PET-OMat-S+D3(BJ) (machine-learned potential) gives Cd5ZnS5Se in Cm an incompressibility of 59 GPa.
MACE-MPA-0 (machine-learned potential) predicts that HgZnSn2Sb4 in Aem2 has an incompressibility of 40 GPa.
PET-OMat-S (machine-learned potential) gives TiIrGa5 in P4/mmm an incompressibility of 104 GPa.
optPBE-vdW gives Mg4SeSTe2 in Aem2 an incompressibility of 42 GPa.
Stillinger-Weber (force field) gives Hg2Zn3Se4Te in R3m an incompressibility of 64 GPa.
PET-OMat-S (machine-learned potential) gives ZrCu4Cd in F-43m (on the lattice of ZrCu4Zn) an incompressibility of 155 GPa.
PET-OMAD-S (machine-learned potential) predicts that Sc4AuHgC2 in P-6m2 has an incompressibility of 90 GPa.
r2SCAN predicts that rock salt LaS in Fm-3m (cell parameters taken from ThS) has an incompressibility of 121 GPa. Experiment gives unstrained LaS (Fm-3m) a bulk modulus of 89 GPa (powder, synchrotron X-ray diffraction in a diamond anvil cell).
PBEsol predicts that ZnPb4S3Se2 in I4/mmm has an incompressibility of 42 GPa.
MACE-MPA-0 (machine-learned potential) gives CdCu2O3 in Cmmm an incompressibility of 123 GPa.
PET-OMAD-S+D3(BJ) (machine-learned potential) gives Rb3NbSe3Te in Cc an incompressibility of 18 GPa.
MACE-MPA-0 (machine-learned potential) predicts that LiAgIn2Se4 in I-4 has an incompressibility of 34 GPa.
MACE-MPA-0 (machine-learned potential) predicts that In3AlO in Pm-3m has an incompressibility of 32 GPa.
PBEsol predicts that Fe7Co in Pmmm has an incompressibility of 212 GPa.
PET-OMat-S (machine-learned potential) predicts that TaMoSi in P-62m has an incompressibility of 217 GPa.
PET-OMat-S (machine-learned potential) predicts that Nb3RhCo4Ir4 in P2/m has an incompressibility of 258 GPa.
PET-OMat-S (machine-learned potential) gives CoPd3Au2Sn8 in Pm an incompressibility of 77 GPa.
PBEsol gives WCo in Pmma an incompressibility of 308 GPa.
rigid-ion Morse (force field) gives Ba2SrO3 in C2/m (C2 configuration) an incompressibility of 62 GPa.
PET-MAD-S 1.6 (machine-learned potential) gives BeCdHgTe3 in Cm an incompressibility of 43 GPa.
rVV10+U gives Ag2UO4 in I4/mmm an incompressibility of 100 GPa.
LDA gives BSe in P63/mmc an incompressibility of 109 GPa.
PBEsol predicts that CsPbI3 in Cmcm has an incompressibility of 15 GPa. Experimentally, CsPbI3 (orthorhombic Pnma) has a bulk modulus of 27.7 GPa (298 K, synchrotron XRD).
r2SCAN gives CsBe4As3 in P4/mmm an incompressibility of 50 GPa.
PET-MAD-S 1.6 (machine-learned potential) gives Mg2PSb3 in Cmc2_1 an incompressibility of 35 GPa.
PET-OMat-S (machine-learned potential) predicts that Ti6Nb3FeIr2 in Cmmm has an incompressibility of 157 GPa.
r2SCAN gives KAlBiH in P3m1 an incompressibility of 25 GPa.
r2SCAN gives Ba2NbIrO6 in Fm-3m an incompressibility of 186 GPa.
SevenNet-l3i5 (machine-learned potential) gives InGeO3 in P-31m an incompressibility of 90 GPa.
MACE-MPA-0 (machine-learned potential) gives ScRe5 in C2/m an incompressibility of 325 GPa.
r2SCAN gives VWFe4 in F-43m an incompressibility of 195 GPa.
PBEsol gives MgHg2STe2 in P3m1 an incompressibility of 43 GPa.